{"formula": "lithium metaaluminate", "sg": "Fmm2", "experimental value": "LiAlO2 (P41212): volume = 10.43 Å³/atom (345 K, diffraction)", "xc": "DFT (r2SCAN)", "cell volume per atom [Å³/atom]": 12.6}